First-principles data

Formula & Space group & System & Theory & Remark & Result & expt. \\
\hline
MoGa₄ & Immm & at 2 GPa & DFT (PBEsol) & - & volume 16.6 Å³ per atom & - \\
ThAu₂Ge₂ & P4/nmm & - & r²SCAN+SOC & doubtful & density of states within about 0.2 eV of the Fermi level 0.278 states/eV per atom & - \\
Zn₄SSe₃ & Pmm2 & at 2 GPa & rev-vdW-DF2 & - & lattice constant a 3.574 Å; lattice constant b 3.604 Å; lattice constant c 12.17 Å; density 5.617 g/cm³; mean distance to the nearest neighbour 2.506 Å; shortest distance from Se to its first shell of neighbours 2.544 Å & - \\
IrCo₂NiAl₄ & Pmm2 & - & DFT (PBEsol) & - & lattice constant a 2.893 Å; lattice constant b 4.085 Å; lattice constant c 8.140 Å; density 8.228 g/cm³; mean distance to the nearest neighbour 2.459 Å & - \\
InS & - & freestanding sheet & PBE+D3(BJ)+SOC & - & lowest optical phonon at the zone centre (negative if imaginary) 41.73 cm⁻¹ & - \\
SiC & C2/m & - & GFN1-xTB (tight binding) & - & volume 11.5 Å³ per atom & SiC (R3m): volume = 10.36 Å³/atom (diffraction) \\
Mg₂ScGa₃O₈ & Cm & +0.75% biaxial strain in the (001) plane & DFT (PBE) & - & lattice constant a 17.18 Å; lattice constant b 3.310 Å; lattice constant c 5.657 Å; density 4.477 g/cm³; mean distance to the nearest neighbour 1.974 Å; shortest distance from Ga to its first shell of neighbours 1.886 Å & - \\
W₃Ta₃Co₇ & R3m & - & EAM (force field) & - & elastic constant C44 55.20 GPa; Poisson's ratio (Hill average) 0.335; longitudinal speed of sound in a polycrystal 4.618 km/s; transverse speed of sound in a polycrystal 2.302 km/s; elastic Debye temperature 320.6 K & - \\
MnRu₃ & Pmmm & - & MACE-MPA-0 (machine-learned potential) & - & volume 13.6 Å³ per atom & - \\
NiSn₄ & Ccce & - & DFT (PBEsol) & - & formation energy -0.17 eV per atom & - \\
CdTe & P6₃/mmc & - & DFT (PBE) & - & longitudinal speed of sound in a polycrystal 2.861 km/s; transverse speed of sound in a polycrystal 1.044 km/s; elastic Debye temperature 114.8 K & CdTe (zincblende, F-43m): longitudinal speed of sound = 3.35 km/s, transverse speed of sound = 1.7 km/s (300 K), Debye temperature = 160 K (calorimetric, low-temperature limit) \\
ZrHfSiO₆ & P2 & at 2 GPa & DFT (PBEsol) & - & electron effective mass 0.60 electron masses & - \\
Ga₂Al₃Sb₅ & Imm2 & -2.25% biaxial strain in the (100) plane & r2SCAN meta-GGA & doubtful & electron effective mass 0.17 electron masses & - \\
AlN & P6₃/mmc & +1.5% uniaxial strain along [11-20], other dimensions held & DFT (PBEsol) & - & mean distance to the nearest neighbour 2.037 Å; shortest distance from N to its first shell of neighbours 2.037 Å; longest distance from N to its first shell of neighbours 2.057 Å & - \\
InAl₂P₂As & P3m1 & - & DFT (PBEsol) & - & formation energy -0.40 eV per atom & - \\
InAl2 & P-3m1 & - & PET-OMAD-S (machine-learned potential) & - & volume 19.6 Å³ per atom & - \\
HfRhGe & P6̄2m & -1% biaxial strain in the (0001) plane & DFT (PBEsol) & - & volume 15.9 Å³ per atom & - \\
Ti4AlN3 & P63/mmc & +2% biaxial strain in the (0001) plane & GFN1-xTB (tight binding) & - & energy relative to the unstrained cell 9.051 meV/atom; mean in-plane stress, positive in tension 6.705 GPa & - \\
Ti12In2TlSn & P-6m2 & - & DFT (PBEsol) & - & formation energy -0.19 eV per atom & - \\
CrSSe & P3m1 & -1.5% biaxial strain in the (0001) plane & rev-vdW-DF2 & - & magnetic moment 0.70 μB per atom & - \\
Pt₂CuAl₆ & I4/mmm & +1.5% biaxial strain in the (001) plane & MACE-MPA-0 (machine-learned potential) & - & lowest optical phonon at the zone centre (negative if imaginary) 78.88 cm⁻¹ & - \\
CsLuHf₂O₆ & Pmm2 & - & revTPSS & doubtful: it includes the strain energy of another functional's geometry & formation energy -3.17 eV per atom & - \\
SrCaS2 & P4/mmm & - & r2SCAN meta-GGA & doubtful & electron effective mass 0.43 electron masses & - \\
BiSbTe₃ & Pnma & - & r²SCAN+rVV10 & doubtful: it includes the strain energy of another functional's geometry & formation energy -0.15 eV per atom & - \\
Sn5Si6 & C2/c & - & PET-OMat-S (machine-learned potential) & without LO-TO splitting & highest zone-center phonon 351 cm⁻¹ & - \\
LiLaBi₂ & P4/nmm & +0.75% uniaxial strain along [110] & DFT (PBEsol) & - & volume 27.3 Å³ per atom & - \\
Al₁₂As₉SbP₂ & Pm & - & DFT (PBE) & - & hole mass (harmonic mean over directions) 0.258 m_e & - \\
orthorhombic PVO₄ & Cmcm & spins ferromagnetic & DFT-LDA & - & magnetic moment 0.33 μB per atom & - \\
Sr₂ZrRuO₆ & I4/m & at 1.5 GPa & DFT (PBEsol) & - & density of states within about 0.2 eV of the Fermi level 0.259 states/eV per atom; spin polarisation near the Fermi level -91.59 %; largest spin moment on one atom 1.386 μB & - \\
Ba₂SnTiO₆ & Amm2 & +0.5% uniaxial strain along [001] & DFT (PBE) & - & hole mass (harmonic mean over directions) 1.095 m_e & - \\
Sn2Ge3 & Cm & - & PET-MAD-S 1.6 (machine-learned potential) & - & lowest optical phonon at the zone centre (negative if imaginary) 52.12 cm⁻¹ & - \\
Na₂PbSnO₄ & P6̄m2 & - & SevenNet-l3i5 (machine-learned potential) & without LO-TO splitting & highest zone-center phonon 574 cm⁻¹ & - \\